First-principles data

| Compound | Space group | Case | Method | Volume [Å³ per atom] | measured |
|---|---|---|---|---|---|
| In5BN4P2 | P3m1 | +2% (0001) biaxial strain | PBEsol | 16.8 | - |
| matlockite-type SrFBr | P4/nmm | - | r2SCAN | 22.0 | - |
| KLaZrTiO6 | P2/m | at 1.5 GPa | PBE | 13.1 | - |
| SrNiSnH | P4/nmm | +2.4% (100) biaxial strain | PET-OMat-S (machine-learned potential) | 20.5 | - |
| TlBiS2 | R-3m | at 2 GPa | MACE-MPA-0 (machine-learned potential) | 26.8 | TlBiS2 (R-3m) at ambient pressure: volume 26.59 Å³/atom (295 K, diffraction) |
| ZrNb5N6 | R32 | +1.5% (10-10) biaxial strain | r2SCAN | 11.1 | - |
| AgBiGe2P4 | I-4 | - | PET-OMat-S (machine-learned potential) | 23.9 | - |
| BaSr2Zr3O9 | P-3m1 | - | r2SCAN | 14.5 | - |